Simulation summary

Within rVV10, C$_{36}$H$_{32}$O$_4$ (P$\bar{1}$) (at p = 3 GPa) is found to have a lattice constant a of 7.883 Å, a lattice constant b of 8.567 Å, a lattice constant c of 9.684 Å, a density of 1.534 g/cm³, a mean distance to the nearest neighbour of 1.151 Å and a shortest distance from H to its first shell of neighbours of 1.083 Å. In the lab, C36H32O4 (P-1) shows a = 8.496, b = 9.22, c = 10.151 Å (single crystal, 293 K, single-crystal X-ray diffraction, on the paper's own axes). Within HSE06+D3, C$_{10}$H$_8$N$_2$S$_2$ (P2$_1$/c) (at p = 1 GPa) is found to have a lattice constant a of 8.102 Å, a lattice constant b of 6.391 Å, a lattice constant c of 9.353 Å, a density of 1.637 g/cm³, a mean distance to the nearest neighbour of 1.235 Å and a shortest distance from S to its first shell of neighbours of 1.716 Å. Within DFT-r2SCAN, AgBiTe$_2$ (R$\bar{3}$m) (initial structure: R$\bar{3}$m) is found to have a lattice constant a of 4.408 Å, a lattice constant c of 21.12 Å, a density of 8.017 g/cm³, a mean distance to the nearest neighbour of 3.063 Å and a shortest distance from Bi to another atom of 3.161 Å. Experiment gives AgBiTe2 (room-temperature phase, hexagonal) a density of 8.3 g/cm³ (298 K, not thermodynamically stable, X-ray). Within DFT-PBEsol, Co$_4$Al$_3$Si (P4/mmm) is found to have a lattice constant a of 2.795 Å, a lattice constant c of 11.31 Å, a density of 6.481 g/cm³, a mean distance to the nearest neighbour of 2.405 Å, a shortest distance from Si to its first shell of neighbours of 2.362 Å and a longest distance from Si to its first shell of neighbours of 2.362 Å. In4Al3As4Sb3 (R3m) was studied in DFT-r2SCAN, where its lattice constant a equals 4.328 Å, its lattice constant c equals 74.59 Å, its density equals 4.963 g/cm³ and its mean distance to the nearest neighbour equals 2.605 Å. Ti$_3$AlC$_2$ (P6$_3$/mmc) (under biaxial strain of -2% in the (11$\bar{2}$0) plane) was studied in DFT-r2SCAN, where its lattice constant a equals 3.030 Å, its lattice constant c equals 18.26 Å, its density equals 4.389 g/cm³, its mean distance to the nearest neighbour equals 2.195 Å, its shortest distance from C to its first shell of neighbours equals 2.045 Å and its longest distance from C to its first shell of neighbours equals 2.187 Å. Experiment gives unstrained Ti3AlC2 (312 MAX phase, P63/mmc) a = 3.075 Å and a density of 4.2 g/cm³. Ir$_3$Sn$_4$ (C2/m) (uniaxial strain ε = -2.4% along [100]) was studied in DFT-PBEsol, where its lattice constant a equals 12.18 Å, its lattice constant b equals 4.218 Å, its lattice constant c equals 5.557 Å, its density equals 12.70 g/cm³, its mean distance to the nearest neighbour equals 2.655 Å and its shortest distance from Sn to its first shell of neighbours equals 2.607 Å. NiAu2CuIn2 (P3m1) was studied in DFT-PBEsol, where its lattice constant a equals 4.486 Å, its lattice constant c equals 5.585 Å, its density equals 12.73 g/cm³ and its mean distance to the nearest neighbour equals 2.639 Å. Within r2SCAN+D3(BJ), TaMo$_3$Se$_6$Te$_2$ (Cm) (uniaxial strain ε = -2% along [100]) is found to have a lattice constant a of 26.57 Å, a lattice constant b of 3.406 Å, a lattice constant c of 5.888 Å, a density of 7.624 g/cm³, a mean distance to the nearest neighbour of 2.569 Å and a shortest distance from Mo to its first shell of neighbours of 2.530 Å. AgCO3 (R-3c) (+2% biaxial strain in the (0001) plane) was studied in DFT-r2SCAN, where its lattice constant a equals 5.063 Å, its lattice constant c equals 15.53 Å, its density equals 4.851 g/cm³, its mean distance to the nearest neighbour equals 1.494 Å, its shortest distance from Ag to its first shell of neighbours equals 2.314 Å and its longest distance from Ag to its first shell of neighbours equals 2.314 Å. SrNiCuSi (P6$_3$mc) was studied in DFT-r2SCAN, where its lattice constant a equals 4.060 Å, its lattice constant c equals 10.60 Å, its density equals 5.221 g/cm³, its mean distance to the nearest neighbour equals 2.526 Å, its shortest distance from Cu to its first shell of neighbours equals 2.398 Å and its longest distance from Cu to its first shell of neighbours equals 2.450 Å. PtNb2S6 (C2/m) was studied in r2SCAN+D3(BJ), where its lattice constant a equals 11.84 Å, its lattice constant b equals 3.271 Å, its lattice constant c equals 9.916 Å, its density equals 5.507 g/cm³, its mean distance to the nearest neighbour equals 2.396 Å and its β of the conventional cell equals 115.8 °. Within DFT-r2SCAN, VP$_4$ (C2/c) (under biaxial strain of +1% in the (100) plane) is found to have a lattice constant a of 5.229 Å, a lattice constant b of 11.06 Å, a lattice constant c of 5.900 Å, a density of 3.643 g/cm³, a mean distance to the nearest neighbour of 2.235 Å and a shortest distance from V to its first shell of neighbours of 2.349 Å. Experimentally, VP4 (C2/c) has a = 5.259, b = 10.997, c = 5.879 Å (structure refinement, on the paper's own axes). MnFe$_2$Co (I4/mmm) was studied in DFT-PBEsol (remark: doubtful), where its lattice constant a equals 3.468 Å, its lattice constant c equals 6.992 Å, its density equals 8.908 g/cm³ and its mean distance to the nearest neighbour equals 2.452 Å. An ultrathin sheet of As$_2$Se$_3$ was studied in DFT-r2SCAN, where its lattice constant a equals 3.731 Å, its lattice constant b equals 9.716 Å, its mean distance to the nearest neighbour equals 2.467 Å, its height between the outermost atoms equals 5.936 Å, its shortest distance from Se to its first shell of neighbours equals 2.404 Å and its longest distance from Se to its first shell of neighbours equals 2.895 Å. CaPdPO$_6$ (P312) was studied in DFT-r2SCAN, where its lattice constant a equals 4.878 Å, its lattice constant c equals 4.981 Å, its density equals 4.425 g/cm³, its mean distance to the nearest neighbour equals 1.803 Å, its shortest distance from P to its first shell of neighbours equals 1.700 Å and its longest distance from P to its first shell of neighbours equals 1.700 Å.